Task: estimate the r2SCAN meta-GGA result for the (101) surface of Ba4ZrN4 (P-1).
Answer: VBM depth below vacuum 1.43 eV

Q: What does r2SCAN meta-GGA give for Nb8Zn (I4/mmm)?
A: The volume per atom is 17.6 Å3/atom.

Q: What does r2SCAN meta-GGA give for La2Be2O5 (C2/c)?
A: The formation energy per atom is -3.36 eV per atom.

Task: estimate the r2SCAN+rVV10 result for Hf2Ti3Ge4 (P2_1/c, #14).
Answer: volume per atom 16.6 Å3/atom

Task: estimate the HSE06+D3 result for wurtzite AlAs.
Answer: volume per atom 22.1 Å3/atom
Measurements on AlAs (F-43m) find a volume of 22.67 Å³/atom (diffraction).

Task: estimate the r2SCAN0 result for Ba9Ca17MnO27 (P3m1, #156).
Answer: volume per atom 15.7 Å3/atom

Task: estimate the r2SCAN+rVV10 result for a CdZn2Te3(100) slab (Imm2, #44).
Answer: γ_surf 0.41 J/m²

Task: estimate the r2SCAN meta-GGA result for TmOs2Si2 (I4/mmm, #139).
Answer: crystal density 12.28 g/cm3, E_compound − E_competing phases -104 meV per atom and D(EF) 0.53 per eV per atom

Task: estimate the the study of a defect (r2SCAN, against HSE06's band edges) result for a Na substitutional on La (Na_La) in weberite-type La3TaO7.
Answer: defect formation energy for a midgap Fermi level, minimized over the allowed atomic chemical potentials 0.01 eV

Task: estimate the r2SCAN meta-GGA result for Nb3Cu2 (I4/mmm, #139).
Answer: formation energy per atom 0.04 eV per atom

Task: estimate the r2SCAN meta-GGA result for a Ti2Ta3Mo4(10-12) slab (P-3m1, #164).
Answer: γ_surf 2.79 J/m²

Task: estimate the r2SCAN meta-GGA result for TaNbO4 (I4_1, #80).
Answer: shear modulus μ 100 GPa and elastic modulus 259 GPa

Q: What does r2SCAN meta-GGA give for Pr3NiSn2 (Pnma, #62)?
A: The formation energy per atom is -0.73 eV per atom.

Task: estimate the r2SCAN+rVV10 result for Ag3BiTe4 (P2/m, #10).
Answer: volume per atom 28.9 Å3/atom

Task: estimate the r2SCAN meta-GGA result for La3Mg5 (Cmmm, #65).
Answer: formation energy per atom -0.08 eV per atom

Q: What does r2SCAN meta-GGA give for a Ni7PtSi8(001) slab (P-1, #2) (without spin polarization)?
A: The γ_surf is 1.89 J/m².

Q: What does the RPA on the rivals' mixture (on r2SCAN's orbitals) give for SrAu2O4 (I4_1/a, #88)?
A: The RPA energy relative to competing phases is -222 meV per atom.

Q: What does DFT (PBEsol) give for a Zr5NiSb3(11-20) slab (P6_3/mcm, #193) (without spin polarization)?
A: The work function φ is 4.07 eV.

Task: estimate the r2SCAN+U result for Li2Mn2Si2O7 (Ama2, #40).
Answer: volume per atom 10.9 Å3/atom

Q: What does r2SCAN meta-GGA give for a dilute O solute in Hf3ZrC2 (R-3m)?
A: The ΔH_sol(O on C site) is -5.21 eV, the solution energy of O on the C site at saturation is 0.87 eV and the relaxation volume of O on the C site is -3.1 Å^3.

Q: What does DFT-LDA give for ScTi3N4 (Cmmm, #65)?
A: The shear modulus μ is 205 GPa and the elastic modulus is 499 GPa.

Q: What does r2SCAN+rVV10 give for CsBa2As5 (Cmc2_1, #36)?
A: The net magnetic moment μ is 0.00 Bohr magnetons per atom.

Task: estimate the r2SCAN+rVV10 result for Hg2NpO4 (P2_1/c, #14).
Answer: shear modulus μ 29 GPa and elastic modulus 74 GPa

Task: estimate the r2SCAN+rVV10 result for the (100) surface of fcc Ca (Fm-3m).
Answer: γ_surf 0.55 J/m²